DFT results

1. orthorhombic Ba3Ho2P4S16 (#60): r2SCAN0 unit-cell parameter a 19.232 angstrom, unit-cell parameter b 10.324 angstrom, unit cell dimension c 12.655 angstrom [expt.: a = 19.088, b = 10.248, c = 12.565 Å (293 K, diffraction, on the paper's own axes)]
2. rock-salt TiN (Fm-3m): MS2 (remark: without LO-TO splitting) highest phonon wavenumber at q = 0 (without LO–TO splitting) 546 cm^-1
3. rhombohedral VCl3 (vanadium chloride) (#148): optB86b-vdW enthalpy of formation -1.47 eV per atom [expt.: formation enthalpy -580.8 kJ/mol (298 K, standard value quoted from the CRC Handbook)]
4. orthorhombic ZnSeO3 (#61): vdW-DF-cx unit-cell parameter a 6.209 angstrom, unit-cell parameter b 12.023 angstrom, unit cell dimension c 7.124 angstrom [expt.: a = 6.225, b = 11.976, c = 7.188 Å (diffraction, on the paper's own axes)]
5. hexagonal Sc5Ge3 (scandium germanide) (#193): BLYP unit-cell parameter a 8.029 angstrom, unit cell dimension c 6.016 angstrom [expt.: a = 7.94, c = 5.88 Å (hexagonal)]
6. monoclinic Nd2Ti2O7 (neodymium titanium oxide) (#4): B3LYP ε(0) 37.6 [expt.: static permittivity 36 (ceramic, at 9.1 GHz)]
7. cubic ZnCr2O4 (zinc chromium oxide) (#227), using the r2SCAN+U-optimized structure: G0W0 from HSE06 theoretical electronic band gap 5.24 eV
8. AlB2-type HfB2 (P6/mmm): r²SCAN unit cell dimension c 3.482 angstrom [expt.: a = 3.14, c = 3.47 Å (C32)]
9. monoclinic Na7Co2O6 (sodium cobalt oxide) (#15): LAK (remark: in its own antiferromagnetic order) magnetization M 0.00 μB per atom
10. LuMnO3 (P63cm): HSE theoretical minimum vertical gap between the valence and conduction bands 2.68 eV [expt.: LuMnO3 (P63cm): smallest direct gap 1.5 eV (film, direct Tauc plot)]
11. tetragonal V5Si3 (vanadium silicide) (#140): HSE06+D3 unit-cell parameter a 9.160 angstrom, unit cell dimension c 4.591 angstrom [expt.: a = 9.428, c = 4.75 Å (T1, tetragonal)]
12. hexagonal Sc5Pb3 intermetallic (#193): PBE+D3 enthalpy of formation -0.51 eV per atom [expt.: formation enthalpy -490 kJ/mol (give or take 0.03, by direct synthesis calorimetry)]
13. SmBiW2O9 (Pnma): rVV10 unit-cell parameter a 32.877 angstrom, unit-cell parameter b 5.746 angstrom, unit cell dimension c 4.019 angstrom [expt.: a = 32.38, b = 5.664, c = 3.996 Å (293 K, diffraction, on the paper's own axes)]
14. MnWO4 (P2/c): revPBE+D3 (remark: D3 may have made this false; the highest polar mode's) TO phonon frequency at Γ 789 cm^-1
15. L12 FeNi3 (Pm-3m): AM05 enthalpy of formation -0.07 eV per atom
16. monoclinic PbCrO4 (lead chromium oxide) (#14), r2SCAN-optimized structure: an optimally tuned hybrid with spin-orbit coupling theoretical electronic band gap 3.07 eV [expt.: band gap 2.3 eV (monazite, monoclinic P21/n, optical absorption)]
17. bixbyite-type Tm2S3: revPBE+D3 volume 23.7 Å³ per atom [expt.: volume 24.35 Å³/atom (diffraction)]
18. skutterudite RhSb3: r2SCAN0 G_iso 70.4 GPa, E_iso 174 GPa, orientation-averaged Poisson's ratio 0.235, elastic constant C11 223 GPa, elastic constant C12 53.0 GPa, elastic constant C13 53.0 GPa
19. D019 YAl3 (#194): B3LYP volume 20.2 Å³ per atom
20. LiYF4 (I41/a): B3LYP elastic constant C33 161 GPa, elastic constant C44 40.6 GPa, elastic constant C66 28.0 GPa [expt.: C33 156 GPa (single crystal), C44 40.9 GPa (single crystal), C66 17.7 GPa (single crystal)]
21. monoclinic CrF2 (chromium fluoride) (#14): vdW-DF2 theoretical electronic band gap 1.34 eV
22. tetragonal Na2MnGe2Se6 (#140): r²SCAN theoretical electronic band gap 1.59 eV [expt.: optical gap 1.93 eV (an indirect gap, at an unstated temperature, by UV-vis-NIR spectroscopy)]
23. orthorhombic BaSO4 (#62): r²SCAN ε(0) 10.6 [expt.: static permittivity 7.63 (principal axis III)]
24. α-BeO, r2SCAN-optimized structure: HSE (remark: on the structure from r²SCAN) ε∞ 2.94 [expt.: electronic permittivity 2.93 (infrared Lorentz oscillator parameter)]